Calculated properties

formula, space group, system, experimental value, method, result
AgAuBr2, #166, -, -, PET-OMat-S (machine-learned potential), lowest zone-center optical phonon frequency (negative if imaginary) -60.38 cm^-1
Bi2RuFeO6, #146, -, -, SevenNet-l3i5 (machine-learned potential), lowest zone-center optical phonon frequency (negative if imaginary) 77.65 cm^-1
SrRu2As2, #139, -, -, r2SCAN, lowest zone-center optical phonon frequency (negative if imaginary) 92.80 cm^-1
HfTiS4, P-3m1, "+2% biaxial strain in the (0001) plane, other dimensions held", -, r²SCAN+D3(BJ), lowest zone-center optical phonon frequency (negative if imaginary) 26.97 cm^-1
IrO2, -, "sheet, +1% biaxial strain in its plane", -, vdW-DF, lowest zone-center optical phonon frequency (negative if imaginary) 394.7 cm^-1
VMoN2, #164, (0001) plane strained biaxially by -1.5%, -, PBEsol, lowest zone-center optical phonon frequency (negative if imaginary) 238.3 cm^-1
HfSTe, -, 2D form, -, MACE-MPA-0 (machine-learned potential), lowest zone-center optical phonon frequency (negative if imaginary) 96.28 cm^-1
Ga2AlAs3, #44, "(001) biaxial strain, ε∥ = +1.6%, ε⊥ = 0", -, PBEsol, lowest zone-center optical phonon frequency (negative if imaginary) 76.54 cm^-1
kieserite (MgH2SO5), -, -, -, SevenNet-l3i5 (machine-learned potential), lowest zone-center optical phonon frequency (negative if imaginary) 74.15 cm^-1
PbTiO3, #38, (001) plane strained biaxially by -0.75%, -, PBE, lowest zone-center optical phonon frequency (negative if imaginary) 72.42 cm^-1
vacancy-ordered double perovskite Rb2SnCl6, -, +1.5% strain applied along the [110] axis, "unstrained Rb2SnCl6 (Fm-3m): refractive index 1.665 (powder, at 589 nm, grain immersion in white light)", r2SCAN, lowest zone-center optical phonon frequency (negative if imaginary) 19.98 cm^-1; average high-frequency dielectric constant 2.723; orientationally averaged refractive index in the long-wavelength limit 1.650
In2PAs, P-4m2, -, -, PBE, lowest zone-center optical phonon frequency (negative if imaginary) 57.73 cm^-1
t-ZrO2, -, 3 GPa, "ZrO2 (phase not stated) at ambient pressure: size of the birefringence 0.07; ZrO2 (tetragonal, P42/nmc): refractive index 2.05 (film, visible region, approximate); ZrO2 (tetragonal, P42/nmc) at ambient pressure: electronic permittivity 4.9 (average over directions)", r2SCAN, lowest zone-center optical phonon frequency (negative if imaginary) 121.1 cm^-1; average high-frequency dielectric constant 5.092; orientationally averaged refractive index in the long-wavelength limit 2.256; Δn (ne − no) -0.119
Ga3AsP2O12, #5, (100) plane strained biaxially by -0.8%, -, r2SCAN, lowest zone-center optical phonon frequency (negative if imaginary) 51.39 cm^-1; average high-frequency dielectric constant 2.715; orientationally averaged refractive index in the long-wavelength limit 1.648
HfSSe, -, sheet, -, LDA, lowest zone-center optical phonon frequency (negative if imaginary) 109.7 cm^-1
LaAlO3, #74, +1.12% [100]/[010] shear strain, "unstrained LaAlO3 (R-3c): refractive index 2 (at 1240 nm, spectroscopic ellipsometry); unstrained LaAlO3 (phase not stated): electronic permittivity 4", PBEsol, lowest zone-center optical phonon frequency (negative if imaginary) 44.43 cm^-1; average high-frequency dielectric constant 4.754; orientationally averaged refractive index in the long-wavelength limit 2.180